DFT results

tetragonal HgNa2S2 in I4/mmm, #139 was studied in PET-OMat-S (machine-learned potential), where its formation energy from the elements equals -0.77 eV per atom.
orthorhombic Cu5Cr in Cmmm, #65 was studied in HSE06 (remark: not the ground state), where its calculated energy band gap equals 0.00 eV.
double perovskite barium indium tantalate was studied in r2SCAN, where its static k value equals 26.0. As measured, it has a static permittivity of 37.2 (ceramic, microwave frequency).
Within DD-r2SCANH, orthorhombic vanadium(V) oxide (V2O5) in Pmmn, #59 (on the lattice of Ta2O5) is found to have a calculated minimum direct band gap of 2.521 eV. Experiment gives unstrained V2O5 (Pmmn) a smallest direct gap of 2.3 eV (powder, diffuse reflectance).
Within PBEsol, c-titanium disulfide is found to have a mean atomic volume of 18.5 Å^3/atom. In experiments on TiS2 (C2/m), the volume is 39.12 Å³/atom (diffraction).
Within HSE06, CaHOAt in C2/m is found to have a mean atomic volume of 22.8 Å^3/atom.
Within HSE06, orthorhombic calcium disulfide (CaS2) in Immm, #71 is found to have a calculated energy band gap of 1.28 eV.
alpha-molybdenum diboride was studied in optB86b-vdW, where its mean atomic volume equals 8.8 Å^3/atom. Experimentally, it has a volume of 8.36 Å³/atom (diffraction).
Within HSE06, trigonal Zn2SeTe in P3m1, #156 (remark: without LO-TO splitting) is found to have a highest phonon wavenumber at q = 0 (without LO–TO splitting) of 231 cm^-1.
Within HSE06, cubic In2Ge2S7 in Fd-3m, #227 is found to have a calculated energy band gap of 0.00 eV.
tetragonal Pt10RhIr in I4/mmm, #139 (at 3 GPa) was studied in r2SCAN+SOC, where its density of states within about 0.4 eV of the Fermi energy equals 1.334 states/eV per atom.
monoclinic AlPS3 in C2/m, #12 was studied in r2SCAN+D3(BJ), where its hole eff. mass (directional harmonic avg.) equals 1.333 m₀ and its highest Γ-point phonon frequency of the simulation cell equals 524.8 cm^-1.
tetragonal Al5Co in P4/mmm, #123 was studied in MACE-MPA-0 (machine-learned potential), where its mean atomic volume equals 14.7 Å^3/atom.
Within r2SCAN, tetragonal GdTeSe2O in P4/nmm, #129 is found to have a lowest zone-centre optic mode frequency (negative when imaginary) of 37.50 cm^-1.
Ba3PtO4 in I4/mmm (-1% biaxial strain in the (001) plane) was studied in r2SCAN (remark: without LO-TO splitting), where its highest phonon wavenumber at q = 0 (without LO–TO splitting) equals 651 cm^-1.
orthorhombic Nb2CrCN2 in Immm, #71 (-1.5% biaxial strain in the (010) plane) was studied in PBEsol, where its density of states within about 0.4 eV of the Fermi energy equals 0.474 states/eV per atom, its highest Γ-point phonon frequency of the simulation cell equals 760.6 cm^-1, its maximum spin magnetic moment on a single atom equals 1.864 μB and its average of the two in-plane principal stresses (tension taken as positive) equals -10.75 GPa.
B3 beryllium selenide (-0.8% biaxial strain in the (110) plane) was studied in PBEsol, where its mean atomic volume equals 16.7 Å^3/atom.
cubic Ag3Pt in Pm-3m, #221 (+2% biaxial strain in the (111) plane) was studied in r2SCAN (remark: without LO-TO splitting), where its highest phonon wavenumber at q = 0 (without LO–TO splitting) equals 171 cm^-1.
Within PBEsol, Ti2CGe MAX phase in P6_3/mmc, #194 is found to have a mean atomic volume of 13.0 Å^3/atom.
Within vdW-DF-cx, Hf2Nb3N4 in P-3m1 (remark: doubtful: it includes the strain energy of another functional's geometry) is found to have a formation energy from the elements of -1.66 eV per atom.
Within rev-vdW-DF2, triclinic tantalum diarsenide (TaAs2) in P-1, #2 is found to have a density of states within about 0.4 eV of the Fermi energy of 0.124 states/eV per atom.
triclinic ZnCu2GeSe2STe in P1, #1 was studied in GAM, where its density of states within about 0.4 eV of the Fermi energy equals 0.146 states/eV per atom and its energy relative to the composition-weighted average of Cu2ZnGeS3Te and Cu2ZnGeSe3Te in their Cm forms equals 4.554 meV atom⁻¹.
Within r2SCAN+D3(BJ), CdI2-type titanium ditelluride (+1% uniaxial strain along [1-100]) is found to have a strain averaged over the two transverse directions of -0.252 %.
LaInSi2 in P-3m1 (-1.5% biaxial strain in the (11-20) plane) was studied in PET-OMAD-S (machine-learned potential), where its mean atomic volume equals 22.5 Å^3/atom.
SrCdF4 in Cmc21 was studied in WC (remark: doubtful: it relaxed to a cell whose proportions differ from the given one's by over 8%), where its mean atomic volume equals 14.8 Å^3/atom.
Within HSE06, rhombohedral Ga5In2P3As4 in R3m, #160 is found to have a mean atomic volume of 23.3 Å^3/atom.
Within PET-MAD-S 1.6 (machine-learned potential), TaPt5 in Cmmm (at 2 GPa) (remark: without LO-TO splitting) is found to have a highest phonon wavenumber at q = 0 (without LO–TO splitting) of 177 cm^-1.
Within PBEsol, trigonal MgBa2F6 in P-3m1, #164 (remark: without LO-TO splitting) is found to have a highest phonon wavenumber at q = 0 (without LO–TO splitting) of 446 cm^-1.
MoSnO2 in C2/m was studied in LDA, where its net magnetic moment μ equals 0.00 μ_B/atom.
orthorhombic MgBa2P2 in Cmc2_1, #36 was studied in LDA, where its effective mass of electrons equals 0.45 m₀.
hexagonal barium fluoride (BaF2) in P-62m, #189 was studied in BLYP, where its relative energy (fluorite-type polymorph taken as zero) equals 58.55 meV atom⁻¹.
HfCu2 in P6/mmm (+2.25% biaxial strain in the (0001) plane) was studied in PBEsol, where its density of states within about 0.2 eV of the Fermi energy equals 0.552 states/eV per atom, its Fermi velocity averaged over the Fermi surface equals 4.525 10⁵ m/s and its average of the two in-plane principal stresses (tension taken as positive) equals 5.212 GPa.